Simulation summary

At the SCAN level, Zn2SeS (P-4m2) (+2% equibiaxial strain in (001)) (remark: doubtful) shows a lowest optical phonon at the zone centre (negative if imaginary) of -91.95 cm⁻¹.
At the HSE level, orthorhombic barium difluoride (Pnma) shows a theoretical smallest direct gap of 8.888 eV. In the lab, BaF2 (fluorite, Fm-3m) shows a smallest direct gap of 11.0 eV (single crystal, Γ15-Γ1 interband transition, above exciton peak, reflection spectra).
According to RPBE, AlRhCo2 (R-3m) has a theoretical band gap of 0.00 eV.
At the GGA-PBE level, HfZrO4 (Pc) shows a lattice constant a of 5.108 Å, a lattice constant b of 5.079 Å, a lattice constant c of 5.298 Å, a density of 8.063 g/cm³, a mean distance to the nearest neighbour of 2.076 Å and a β of the conventional cell of 90.25 °.
At the GGA-PBEsol level, cubic perovskite yttrium monoaluminate (pressure: 2.5 GPa) shows a theoretical smallest direct gap of 3.400 eV.
At the LDA level, InB3N3P (P3m1) shows a density of states within about 0.2 eV of the Fermi level of 0.270 states/eV per atom.
According to GGA-PBE, PtPdSi4 (R-3m) has a volume of 15.6 Å³/atom.
According to MACE-MPA-0 (machine-learned potential), cupric selenide (CuSe) (P42/mmc) has an elastic constant C44 of 4.16 GPa.
According to GFN1-xTB (tight binding), 1T-titanium(IV) selenide (P-3m1) (pressure: 4 GPa) (remark: doubtful: it relaxed to a cell whose proportions differ from the given one's by over 8%) has a theoretical band gap of 0.00 eV. Experiment gives TiSe2 (1T, normal state (1x1x1), P-3m1) at ambient pressure a band gap of 0.07 eV (300 K, earlier equilibrium experiments).
At the PET-OMAD-S+D3(BJ) (machine-learned potential) level, In3Ga2AlAs6 (P-4m2) (+2.4% uniaxial strain along [100]) shows an energy relative to the unstrained cell of 3.511 meV/atom and a uniaxial stress, positive in tension of 1.869 GPa.
According to rev-vdW-DF2, MgGeO2 (P4mm) has a density of 3.795 g/cm³, a mean distance to the nearest neighbour of 2.005 Å, a lattice constant a of 3.816 Å, a lattice constant c of 11.62 Å and a mean distance from the Ge site to its 4 nearest neighbours of 2.134 Å.
At the LAK level, HfTiN2 (P4/mmm) shows a density of states within about 0.2 eV of the Fermi level of 0.422 states/eV per atom and a mean Fermi velocity of 7.199 10⁵ m/s.
According to GGA-PBEsol, Al2NP (P3m1) (remark: doubtful) has a shear modulus (Hill average) of 55.08 GPa, a Young's modulus (Hill average) of 142.8 GPa, an elastic constant C11 of 183.9 GPa, an elastic constant C12 of 82.07 GPa, an elastic constant C13 of 69.41 GPa and an elastic constant C33 of 248.8 GPa.
At the PW91 level, Mg5Au (R32) shows a density of states within about 0.2 eV of the Fermi level of 0.314 states/eV per atom.
According to GGA-PBE, MnPtPdNi (Pmmm) (on the lattice of MnCoPdNi) has a mean distance to the nearest neighbour of 2.610 Å and a mean distance from the Pt site to its 12 nearest neighbours of 2.619 Å.
According to Stillinger-Weber (force field), Cd3ZnSe2Te2 (Cm) (-1% uniaxial deformation along [001]) has an energy relative to the unstrained cell of 0.612 meV/atom and a uniaxial stress, positive in tension of -0.661 GPa.
At the revPBE level, a two-dimensional structure of cobalt ditelluride (CoTe2) (biaxial in-plane strain ε = +2%) shows a work function of 4.84 eV.
At the GGA-PBE level, stishovite (SiO2) (P42/mnm) (at 9 GPa) (remark: without LO-TO splitting) shows a highest zone-center phonon frequency of 944 cm-1. When SiO2 (P42/mnm) at ambient pressure is measured, the highest zone-centre phonon is 966.2 cm⁻¹ (Raman).
At the r²SCAN level, galena (lead monosulfide) (Fm-3m) shows a shear modulus (Hill average) of 32.32 GPa, a Young's modulus (Hill average) of 81.82 GPa, an elastic constant C11 of 139.2 GPa, an elastic constant C12 of 17.66 GPa and an elastic constant C44 of 20.58 GPa. As measured, PbS (Fm-3m) has a shear modulus of 31.9 GPa (galena, 298 K, isotropic average), a Young's modulus of 70.2 GPa (300 K, ultrasonic pulse-echo), a C11 of 124 GPa (galena, 298 K), a C12 of 29.8 GPa (galena, single crystal, 298 K) and a C44 of 24.8 GPa (galena, single crystal, 298 K).
According to SevenNet-0+D3(BJ) (machine-learned potential), NaMgAs (P4/nmm) (-1.2% equibiaxial strain in (001)) has a volume of 21.5 Å³/atom. When unstrained NaMgAs (P4/nmm) is measured, the volume is 23.26 Å³/atom (diffraction).
According to PET-OMAD-S (machine-learned potential), CaAgGe (P-62m) has a lowest optical phonon at the zone centre (negative if imaginary) of 74.95 cm⁻¹.
According to GGA-PBEsol, InAlO3 (R32) has a density of 5.951 g/cm³, a mean distance to the nearest neighbour of 1.973 Å, a lattice constant a of 5.192 Å, a lattice constant c of 13.61 Å and a mean distance from the Al site to its 6 nearest neighbours of 1.954 Å.
At the HSE06@PBE level, HfSn2SiO8 (Cmm2) (-2.25% uniaxial deformation along [010]) shows a theoretical band gap of 3.86 eV.
At the PET-MAD-S 1.6 (machine-learned potential) level, a two-dimensional structure of Sn3PbO4 (uniaxial strain of -1.6% in the sheet plane, transverse to the shortest primitive vector) shows a lowest optical phonon at the zone centre (negative if imaginary) of 60.20 cm⁻¹.